Measurements on PbSnO3 (Fd-3m) find a band gap of 2.8 eV (powder, UV-vis diffuse reflectance). We ran r²SCAN0 on cubic perovskite PbSnO3 in Pm-3m and found that its calculated band gap is 3.83 eV.
When ReSnS₃Se in P3m1, No. 156 (uniaxial strain ε = +1.2% along [0001]) is calculated with SCAN, the density of states within about 0.2 eV of the Fermi level is 0.416 states/eV per atom.
We ran vdW-DF-cx on Co3NiB2 in Fmm2 (+1.5% uniaxial strain along [010]) and found that its density of states within about 0.2 eV of the Fermi level is 1.197 states/eV per atom, its spin polarisation near the Fermi level is -48.92 % and its largest spin moment on one atom is 0.775 μB.
When Ca2HfZrO6 in Fm-3m (on the lattice of Sr2HfZrO6) is calculated with HSE06@PBE, the calculated band gap is 5.31 eV.
When Cd₃SeTe₂ in I4̄m2, No. 119 (at 3 gigapascals) is calculated with GGA-PBEsol, the change in volume is -5.658 %.
When monoclinic AlGaO₃ in C2/m, No. 12 (under biaxial strain of -3% in the (001) plane, other dimensions fixed) is calculated with AM05, the mean electron effective mass is 0.33 m_e.
We ran GGA-PBEsol on a freestanding sheet of SnSb₂S₂Te₂ (remark: doubtful) and found that its ionization energy is 4.57 eV.
When Mo₂Ru in P3̄m1, No. 164 is calculated with GGA-PBE, the density of states within about 0.2 eV of the Fermi level is 1.313 states/eV per atom and the mean Fermi velocity is 4.019 10⁵ m/s.
When InAuAgPd in P3m1, No. 156 is calculated with GGA-PBE, the volume is 18.6 Å³/atom.
When Cd2Ti2P3Cl3 in C2/m (at 3 GPa) is calculated with PET-OMat-S+D3(BJ) (machine-learned potential), the volume is 19.1 Å³/atom.
Measurements on unstrained CsPbBr3 (Pnma) find a hole mass of 0.26 m_e (angle-resolved photoelectron spectroscopy). We ran GGA-PBE on cubic CsPbBr3 in Pm-3m (-0.75% biaxial strain in the (001) plane) and found that its hole mass (harmonic mean over directions) is 0.168 m_e, its energy relative to the unstrained cell is 0.815 meV/atom and its mean in-plane stress, positive in tension is -0.375 GPa.
When Mn₂PBr in R3m, No. 160 is calculated with GGA-PBE (remark: not the ground state), the net magnetic moment is 2.26 μB/atom.